Co-Ag compound CoAg (space group P3m1), (0001)-plane biaxial strain: -1.5%
functional: DFT-PBEsol
magnetic moment: 0.84 μB per atom

BaCaTiSnO6 (space group I-4), on the lattice of SrCaTiSnO6
functional: DFT-PBE
effective mass of electrons: 0.78 mₑ

Ca-Pb compound CaPb3 (space group Pm-3m)
functional: DFT-PBEsol
remark: without LO-TO splitting
highest optical phonon frequency at Γ: 155 cm^-1

indium metaphosphate (space group Cc), (001) biaxial strain, ε_∥ = +1.6%, ε_⊥ = 0
functional: PBE+D3(BJ)
effective mass of electrons: 0.64 mₑ

Lu2ScAlO6 (space group R-3), +2.25% shear strain between [1-100] and [0001]
functional: DFT-PBEsol
strain energy: 1.114 meV/atom
shear stress τ: 1.410 GPa

yttrium indium gallium nitride (YInGaN3) (space group C2/m), pressurized to 6 GPa
functional: DFT-PBEsol
volume per atom: 11.9 Å³/atom

ordered Li2Se0.25S0.75 (space group Pm-3m)
functional: PET-OMat-S (machine-learned potential)
volume per atom: 16.0 Å³/atom

Cu3VSeS3 (space group R3m), (0001)-plane biaxial strain: +2.25%
functional: SevenNet-l3i5 (machine-learned potential)
volume per atom: 20.9 Å³/atom

hexagonal FeTe (space group P63/mmc)
functional: DFT-PBE
remark: doubtful
lattice parameter a: 3.870 angstrom
lattice parameter c: 5.337 angstrom
theoretical density: 8.802 g/cm³
average nearest-neighbour interatomic distance: 2.602 angstrom
lab value: a = 3.8, c = 5.65 Å (NiAs type); FeTe (tetragonal, P4/nmm): density = 6.8 g/cm³ (298 K)

Ti6BSi2 (space group P-62m), (0001)-plane biaxial strain: +1.6%
functional: MACE-MPA-0 (machine-learned potential)
strain energy: 5.821 meV/atom
⟨σ_∥⟩ (tension positive): 3.903 GPa

InF3 (space group R-3c)
functional: DFT-PBEsol
volume per atom: 15.2 Å³/atom
lab value: volume = 15.19 Å³/atom (diffraction)

NiAs-type molybdenum mononitride (space group P6_3/mmc), (0001)-plane biaxial strain: +0.75%
functional: DFT-PBEsol
volume per atom: 9.9 Å³/atom
lab value: unstrained MoN (P63mc): volume = 10.01 Å³/atom (diffraction)

ordered ZnS0.5Se0.5 (space group P-4m2), +2.4% uniaxial strain parallel to [001]
functional: DFT-PBE
strain energy: 1.916 meV/atom
tension-positive uniaxial stress: 1.270 GPa

cesium copper bromide (CsCu2Br3) (space group Cmcm)
functional: DFT-PBEsol
theoretical lowest direct bandgap: 1.472 eV
lab value: optical gap = 3.89 eV (powder, photoluminescence excitation peak at room temperature)

hexagonal-diamond Ge (space group P63/mmc)
functional: DFT-PBEsol
volume per atom: 23.0 Å³/atom
lab value: Ge (Fd-3m): volume = 22.63 Å³/atom (298 K, diffraction)

hafnium niobium tungsten carbide (HfNb3WC5) (space group R3m), (0001)-plane biaxial strain: -0.5%
functional: DFT-PBEsol
mean density of states in a window of roughly ±0.2 eV centred on E_F: 0.308 states/eV per atom
strain energy: 1.108 meV/atom
⟨σ_∥⟩ (tension positive): -3.093 GPa

scandium lead sulfide (Sc2Pb2S5), freestanding sheet
functional: DFT-PBEsol
E_vac − E_VBM: 6.15 eV

Mn2PtNi (space group P4/mmm)
functional: DFT-PBE
remark: not the ground state
mean density of states in a window of roughly ±0.2 eV centred on E_F: 0.697 states/eV per atom
⟨v_F⟩: 4.089 10⁵ m/s
DOS spin polarization near E_F: -13.24 %
largest single-site spin moment (m_max): 3.493 Bohr magnetons

zinc-blende aluminum nitride, at the lattice parameters of GaN
functional: DFT-PBEsol
remark: without LO-TO splitting
highest optical phonon frequency at Γ: 578 cm^-1
lab value: AlN (F-43m): highest zone-centre phonon = 646 cm⁻¹ (film, infrared spectroscopic ellipsometry)

tantalum tungsten molybdenum sulfide (TaW2MoS8) (space group P-6m2), (0001)-plane biaxial strain: -1%
functional: PBE+D3(BJ)
lattice parameter a: 3.158 angstrom
lattice parameter c: 24.16 angstrom
theoretical density: 7.171 g/cm³
average nearest-neighbour interatomic distance: 2.414 angstrom
shortest W–neighbor distance in the first coordination shell: 2.408 angstrom
longest W–X distance (X = first-shell neighbor): 2.408 angstrom

ordered TaSi0.5Ge0.5 (space group Pmmm), pressurized to 6 GPa
functional: MACE-MPA-0 (machine-learned potential)
volume per atom: 15.9 Å³/atom

scandium yttrium aluminum nitride (Sc3YAl2N6) (space group C2/m)
functional: DFT (LDA)
effective mass of electrons: 0.21 mₑ

chromium disulfide (space group P-3m1)
functional: DFT-HSE06
theoretical E_gap: 0.00 eV

indium sodium oxide (In3Na5O4) (space group Pmm2), +1% uniaxial strain parallel to [010]
functional: revPBE
volume per atom: 19.8 Å³/atom

antiperovskite Ti3InN, uniaxial [110] strain of +2.25%, laterally clamped
functional: vdW-DF-cx
remark: without LO-TO splitting
highest optical phonon frequency at Γ: 576 cm^-1

erbium niobate (space group I-4m2)
functional: DFT-PBEsol
remark: doubtful: the average over energy may be far from the value at the Fermi level itself, and can even change the other way
mean density of states in a window of roughly ±0.2 eV centred on E_F: 1.067 states/eV per atom

Mn-Cd-Al compound MnCd2Al (space group Fm-3m)
functional: DFT-r2SCAN
mean density of states in a window of roughly ±0.2 eV centred on E_F: 0.409 states/eV per atom
⟨v_F⟩: 7.255 10⁵ m/s
DOS spin polarization near E_F: -3.22 %
largest single-site spin moment (m_max): 3.921 Bohr magnetons

In3PAsSb (space group Cm), -1.2% biaxial strain in the (100) plane
functional: DFT-PBEsol
volume per atom: 28.5 Å³/atom

hafnium monosilicide (space group Cmmm)
functional: WC
remark: without LO-TO splitting
highest optical phonon frequency at Γ: 317 cm^-1

copper aluminum bismuth phosphide (CuAlBi2P2) (space group C2)
functional: DFT-r2SCAN
theoretical E_gap: 0.00 eV

scandium indium nitride (Sc4In3N7) (space group R-3m), R-3m-type order, 43% pairs of dissimilar atoms
functional: PET-OMAD-S (machine-learned potential)
Voigt–Reuss–Hill shear modulus: 108.2 GPa
Hill Young's modulus E_H: 272.0 GPa
energy relative to the R3m ordering: 8.033 meV/atom
Voigt-Reuss-Hill Poisson ratio ν_VRH: 0.257
aggregate compressional wave velocity V_P: 7.256 km/s
transverse sound velocity v_t of the polycrystalline aggregate: 4.148 km/s

calcium digermanide (space group P-3m1)
functional: DFT-PBE
volume per atom: 23.7 Å³/atom